Task: estimate the PET-OMAD-S (machine-learned potential) result for LiBeP (space group P4/nmm).
Answer: volume per atom 12.8 A^3/atom
As measured, LiBeP (P4/nmm) has a volume of 13.15 Å³/atom (diffraction).

Task: estimate the DFT-PBEsol result for AuCu3-type ScGa3 ((111)-plane biaxial strain: -0.75%).
Answer: ρ0 × λ (∥ c) 9.032 10⁻¹⁶ Ω m², E(ε) − E(0) 0.971 meV/atom and mean biaxial stress (tension positive) -1.188 GPa

Q: What does GW (G0W0 from PBEsol) give for strontiofluorite (SrF2) ((110)-plane biaxial strain: +0.75%)?
A: The theoretical lowest direct band-gap energy E_dir is 10.30 eV.

Q: What does DFT (r2SCAN) give for delta-AuSn (space group P63/mmc)?
A: The phonon-limited basal-plane resistivity at room temperature is 10.91 μΩ cm, the ρph(300 K) along c is 15.18 μΩ cm, the e-ph coupling constant is 0.548 and the mean free path le of conduction electrons at room temperature is 9.658 nm.
When it is measured, the resistivity is 10 μΩ cm (nickel arsenide structure, 298 K, approximate) and the resistivity is 8 μΩ cm (298 K).

Q: What does GFN1-xTB (tight binding) give for InP (uniaxially strained by -1.5% along [111])?
A: The volume per atom is 26.5 A^3/atom.
Experiment gives unstrained InP (F-43m) a volume of 25.27 Å³/atom (diffraction).

Q: What does DFT-PBEsol give for Sr2PBr (space group R-3m)?
A: The softest optical mode frequency at q = 0 (negative if unstable) is 70.68 cm⁻¹, the mean clamped-ion dielectric constant is 5.697, the mean phonon thermal conductivity κph at a temperature of 300 K is 1.907 W m⁻¹ K⁻¹, the in-plane (⊥ c) lattice thermal conductivity at room temperature is 2.218 W m⁻¹ K⁻¹, the phonon thermal conductivity along the c-axis at room temperature is 1.286 W m⁻¹ K⁻¹ and the average κL at room temperature (isotopically pure) is 1.919 W m⁻¹ K⁻¹.

Task: estimate the DFT-PBE result for rock-salt NaF (space group Fm-3m).
Answer: volume per atom 12.9 A^3/atom
In experiments on it, the volume is 12.49 Å³/atom (341 K, diffraction).

Q: What does DFT-PBEsol give for hcp Mg (space group P6_3/mmc)?
A: The ρ(300 K) is 3.8 μΩ cm.
Experimentally, it has a resistivity of 4.45 μΩ cm (hexagonal, 298 K).